Calculated properties

shandite-type Co3Sn2S2 / PBEsol / atomic volume 15.0 Å^3/atom; vs experiment: volume 15.54 Å³/atom (diffraction)
Ti6MoCu (Pmmm) / PBEsol / atomic volume 15.6 Å^3/atom
C4H10O (P1) / r2SCAN+D3(BJ) / atomic volume 7.4 Å^3/atom; vs experiment: volume 7.99 Å³/atom (110 K, diffraction)
Ag2Te2Se (C2/m) / PBEsol / atomic volume 25.1 Å^3/atom